Computed values

Q: What does DFT-PBEsol give for Ge3 Ti5 (space group P63/mcm, no. 193) (-2% isotropic strain within the (11-20) plane)?
A: The unit cell dimension a is 7.416 angstrom, the unit cell dimension c is 5.044 angstrom, the crystallographic density Dx is 6.218 g/cm^3, the mean distance to the closest neighbouring atom is 2.541 angstrom, the shortest bond length from Ge to its first coordination sphere is 2.531 angstrom and the maximum distance from Ge to its first-shell neighbors is 3.046 angstrom.
Experiment gives unstrained Ge3 Ti5 (P63/mcm) a = 7.537, c = 5.223 Å (diffraction).

Task: estimate the EAM (force field) result for Co1 Mg2 (space group P6222, no. 180) (remark: doubtful: it relaxed to a cell whose proportions differ from the given one's by over 8%; without LO-TO splitting).
Answer: highest phonon wavenumber at q = 0 (without LO–TO splitting) 323 cm⁻¹

Task: estimate the DFT-PBEsol result for ordered LiCa2Zn0.5Cd0.5 (space group R-3m, no. 166).
Answer: density of states within about 0.2 eV of the Fermi energy 0.971 states/eV per atom

Task: estimate the PET-MAD-S 1.6 (machine-learned potential) result for PbCaSn2O6 (space group P4/mmm).
Answer: volume per atom 13.2 Å^3/atom

Q: What does PET-OMAD-S (machine-learned potential) give for B2 PdBe?
A: The E_form is -0.63 eV atom⁻¹.

Task: estimate the vdW-DF result for C2 Hf1 Ta1 (space group P-4m2, no. 115).
Answer: lowest Γ-point phonon frequency excluding acoustic modes (imaginary reported as negative) 125.8 cm⁻¹

Q: What does DFT-PBEsol give for a 2D slab of Se1 Te1 W1 (biaxial in-plane strain ε = +2.4%) (remark: without LO-TO splitting)?
A: The highest phonon wavenumber at q = 0 (without LO–TO splitting) is 276 cm⁻¹.

Task: estimate the MACE-MPA-0 (machine-learned potential) result for CdCuO2 (space group P4/mmm) (remark: without LO-TO splitting).
Answer: highest phonon wavenumber at q = 0 (without LO–TO splitting) 514 cm⁻¹

Task: estimate the SevenNet-0 (machine-learned potential) result for Ge1 Hg1 Li4 O4 (space group C2/m, no. 12) (under 6 GPa).
Answer: volume per atom 10.5 Å^3/atom

Q: What does DFT (LDA) give for cubic SiP2?
A: The E_form is -0.22 eV atom⁻¹.

Q: What does DFT-PBE give for ordered Cs0.2K0.8 (space group C2/m, no. 12)?
A: The volume per atom is 81.6 Å^3/atom.

Task: estimate the MACE-MPA-0 (machine-learned potential) result for VMoN2 (space group P4/mmm).
Answer: E_form -0.56 eV atom⁻¹

Task: estimate the DFT-r2SCAN result for YPtIn (space group P-62m).
Answer: volume per atom 21.7 Å^3/atom

Q: What does RPBE give for a 2D slab of ordered GaSe0.5S0.5 (biaxial in-plane strain ε = -0.5%) (remark: doubtful)?
A: The VBM depth below vacuum is 5.97 eV.

Task: estimate the DFT-r2SCAN result for Fe3 Mn2 (space group C2/m, no. 12) (remark: doubtful: it includes the strain energy of another functional's geometry).
Answer: E_form 0.26 eV atom⁻¹

Q: What does PBE+D3(BJ) give for Nb3 Re1 S4 Se4 (space group P3m1, no. 156) (-1% isotropic strain within the (0001) plane)?
A: The density of states within about 0.4 eV of the Fermi energy is 0.685 states/eV per atom, the E_strained − E_unstrained is 2.866 meV/atom and the mean in-plane stress σ∥ (positive = tensile) is -2.095 GPa.